RhKS2 [P-3m1]; PET-OMAD-S (machine-learned potential); elastic constant C44: 30.05 GPa; Poisson's ratio (Hill average): 0.282; longitudinal speed of sound in a polycrystal: 5.212 km/s; transverse speed of sound in a polycrystal: 2.872 km/s; elastic Debye temperature: 352.6 K
Au2Hf [I4/mmm], on the lattice of TiAu2; WC; density of states within about 0.2 eV of the Fermi level: 0.435 states/eV per atom; mean Fermi velocity: 3.063 10⁵ m/s
HfZrTiS6 [P3m1]; rVV10; lattice constant a: 3.614 Å; lattice constant c: 17.37 Å; density: 4.309 g/cm³; mean distance to the nearest neighbour: 2.538 Å; shortest distance from Ti to its first shell of neighbours: 2.485 Å; longest distance from Ti to its first shell of neighbours: 2.485 Å
Zr4TiAg [P4/mmm]; PBEsol (remark: without LO-TO splitting); highest zone-center phonon: 222 cm⁻¹
NbRu3Si4 [R3]; HSE06 (remark: without LO-TO splitting); highest zone-center phonon: 444 cm⁻¹
HP-clinoenstatite MgSiO3, -0.75% biaxial strain in the (001) plane; HSE06; volume: 10.1 Å³ per atom; vs measured: unstrained MgSiO3 (Pbca): volume = 10.42 Å³/atom (diffraction)
ordered Ba0.5Ca0.5AuAs0.25P0.75 [Cm]; PBEsol; formation energy: -0.93 eV per atom
Ga2ZnMgSr [I-4m2]; MACE-MPA-0 (machine-learned potential); volume: 22.8 Å³ per atom
In6Sb3Te2Se [C2/m]; HSE06; volume: 28.0 Å³ per atom
Au3In [Pmmn], at 9 GPa; HSE06; lowest optical phonon at the zone centre (negative if imaginary): 51.02 cm⁻¹
CaNa2SiSTe3 [Cm]; HSE06; computed smallest direct gap: 1.857 eV; hole mass (harmonic mean over directions): 0.523 m_e
CuRh2W [I4/mmm]; HSE06; lowest optical phonon at the zone centre (negative if imaginary): 133.9 cm⁻¹
ordered PbGeS0.5Te1.5 [R3m], +3.6% biaxial strain in the (0001) plane; r2SCAN; volume: 30.6 Å³ per atom
Ag2YLiP2 [P-3m1]; HSE06; formation energy: -0.75 eV per atom
Ga3P2As [I-4m2], -3% biaxial strain in the (001) plane, other dimensions held; GFN1-xTB (tight binding) (remark: without LO-TO splitting); highest zone-center phonon: 361 cm⁻¹
HfBi2CaO6 [R3], -3.6% biaxial strain in the (0001) plane; HSE06; volume: 14.5 Å³ per atom
Hf2PtAu [Cmmm]; PBEsol (remark: doubtful: it relaxed to a cell whose proportions differ from the given one's by over 8%); density of states within about 0.2 eV of the Fermi level: 0.865 states/eV per atom; mean Fermi velocity: 4.660 10⁵ m/s; shear modulus (Hill average): 25.16 GPa; Young's modulus (Hill average): 72.07 GPa; Drude plasma energy (mean over directions): 5.836 eV; Drude plasma energy (in the basal plane): 5.704 eV
TiCdTeO6 [P312]; PBEsol; volume: 12.3 Å³ per atom
L12 PdNi3 [Pm-3m]; r2SCAN; lowest optical phonon at the zone centre (negative if imaginary): 163.5 cm⁻¹
ordered In0.2Ga0.2Al0.6N [R3m]; r2SCAN; computed smallest direct gap: 1.697 eV
PtPbAsO6 [P312]; SG4; density of states within about 0.2 eV of the Fermi level: 0.397 states/eV per atom; shear modulus (Hill average): 52.94 GPa; Young's modulus (Hill average): 134.4 GPa; elastic constant C11: 252.1 GPa; elastic constant C12: 122.3 GPa; elastic constant C13: 54.86 GPa
V3HfB8 [P6/mmm]; WC; computed band gap: 0.00 eV
ScY2MgAs [P4/mmm]; BLYP; volume: 31.0 Å³ per atom
Au4Cu2Ga [I4/mmm]; r2SCAN; volume: 16.5 Å³ per atom